{"compound": "MoSi2", "space_group": "I4/mmm", "system": "C11b structure, in tension along [111], other stresses relaxed", "method": "DFT (r2SCAN)", "remark": "past the first instability in r2SCAN", "strain energy (at 18.8% tensile strain) [meV/atom]": 431.2, "strain energy (at 20% tensile strain) [meV/atom]": 468.6}
{"compound": "gas-phase reaction HfCl4 + SiF(OSiH3)3 → HfCl3F + SiCl(OSiH3)3", "system": "second reactant: a molecular model of a fluoride; surface modeled: silica", "method": "CCSD(T)//ωB97X-D3(BJ)", "remark": "not checked against measurements", "reaction enthalpy at 298 K [kJ/mol]": 34.0}
{"compound": "Pb2Bi2Te5", "space_group": "P-3m1", "method": "DFT (r2SCAN)", "remark": "without dispersion, so weakly bound layers or chains may lie too far apart", "lattice constant a [Å]": 4.470, "lattice constant c [Å]": 19.050, "expt.": "a = 4.42, c = 17.86 Å"}
{"compound": "amorphous InGaZnO4 of low density (5.53 g/cm³)", "system": "H atom (neighbours In at 2.23 Å (which has 5 O); nearest O at 1.76 and 2.51 Å; H at 2.27 Å) at an O vacancy holding two H (charge +1; as two H on metals; the missing O was bonded to 2 In, 1 Ga and 1 Zn; nearest metals Ga at 1.7 Å, Zn at 2.0 Å, In at 2.6 Å, In at 2.9 Å and Ga at 3.1 Å)", "method": "HSE06 on r2SCAN geometries", "remark": "a learned potential made the glass; the structure isn't a minimum in HSE06; this form is never the stable one in HSE06", "isotropic ¹H hyperfine coupling [MHz]": 882, "principal ¹H hyperfine value (smallest in size) [MHz]": 877, "principal ¹H hyperfine value (middle in size) [MHz]": 885, "principal ¹H hyperfine value (largest in size) [MHz]": 886}
{"compound": "Ti-substituted Hf0.5Zr0.5O2 (monoclinic, P21/c) with a Ti cation fraction of 6.25%", "system": "fully relaxed Hf15Zr15Ti2O64 supercell, one special quasi-random structure", "method": "HSE06 on r2SCAN+rVV10 geometries", "remark": "not checked against measurements", "highest filled level relative to the polar Pca21 phase's (aligned at the anions) [eV]": 0.03, "lowest empty level relative to the polar Pca21 phase's (aligned at the anions) [eV]": -0.01}
{"compound": "Ni(CH3CH(CH3)NCHCNCH(CH3)CH3)(iPr-dad) adsorbed on Si-terminated NiSi2(111)", "system": "iPr-dad: 1,4-diisopropyl-1,4-diazabutadiene", "method": "r2SCAN+rVV10//rev-vdW-DF2", "remark": "the same calculation in rev-vdW-DF2 missed its lab check", "formation energy (against Ni(s), CH4(g), NH3(g) and H2(g)) [eV]": 14.40}
{"compound": "decomposition of surface-bound CH3CH(CH3)C(CH3)CH3 to surface-bound CH3C(CH3)C(CH3)CH3 and hydrogen adatom on Ru(10-11)", "method": "RPBE//rev-vdW-DF2", "remark": "not checked against measurements", "reaction energy (each species adsorbed separately) [eV]": -0.49}
{"compound": "decomposition of adsorbed NH to H and N adatoms over aluminum-terminated gamma-TiAl(110)", "method": "optB88-vdW//rev-vdW-DF2", "remark": "the same calculation in rev-vdW-DF2 missed its lab check", "activation barrier from the adsorbed reactant [eV]": 0.96}
{"compound": "bilayer of WSSe (S-W-Se from the bottom) on MoSSe (Se-Mo-S from the bottom) in AbA BaB stacking", "system": "stacking order: bottom → top, anions: uppercase, in-plane lattices: strained to match", "method": "r2SCAN+rVV10", "remark": "not checked against measurements", "valence band maximum relative to the vacuum above (at Γ) [eV]": -4.838, "share of the valence band maximum on layer 1 from the bottom [%]": 43, "share of the valence band maximum on layer 2 from the bottom [%]": 57, "conduction band minimum relative to the vacuum above (at K) [eV]": -3.824, "share of the conduction band minimum on layer 1 from the bottom [%]": 100, "share of the conduction band minimum on layer 2 from the bottom [%]": 0.00}
{"compound": "GeCl4/CoSi2(111) adsorption system, bare substrate with Si-Co-Si trilayer termination", "system": "coverage 0.91 per nm², reacted: split into GeCl3 (on Co and Si) and Cl (on Co and Si), 1 Ge-Cl bond opened", "method": "r2SCAN+rVV10", "remark": "not checked against measurements; other products may be lower", "reactive adsorption energy from the gas (negative if exothermic) [eV]": -2.44}
{"compound": "gaseous Ga(MeCp)", "system": "name: (methylcyclopentadienyl)gallium", "method": "ωB97X-D3(BJ)", "Hirshfeld charge on the Ga atom [e]": 0.14, "Hirshfeld charge on the methylcyclopentadienyl ligand [e]": -0.14}
{"compound": "Mg_Rh defect 4.3 Å below the Rh(111) surface", "method": "RPBE on rescaled rev-vdW-DF2 geometries", "remark": "the same calculation in rev-vdW-DF2 missed its lab check on pure metals", "substitution energy (Mg taken from solid Mg, Rh returned to solid Rh) [eV]": -0.59}